| crystal | symmetry | method | average volume per atom [Å^3/atom] | measured |
|---|---|---|---|---|
| KLaCo2O5 | P4/mmm, no. 123 | r2SCAN+U | 13 | - |
| YCo5 | Cmmm | r²SCAN | 14 | YCo5 (P6/mmm): volume 13.88 Å³/atom (diffraction) |
| Fe2O(AsO4) | I4_1/amd, no. 141 | r²SCAN | 12 | - |
| ScAuSi | F-43m, no. 216 | r²SCAN | 19 | ScAuSi (P-6m2): volume 17.42 Å³/atom (diffraction) |
| KCr4O8 | I4/m | r2SCAN+rVV10 | 11 | - |
| Ca2HfTiO6 | R3, no. 146 | r2SCANh | 13 | - |
| CdZn2CrTe4 | I222, no. 23 | r2SCAN+rVV10 | 30 | - |
| LiMg2CuGe2 | P-4m2 | r²SCAN | 17 | - |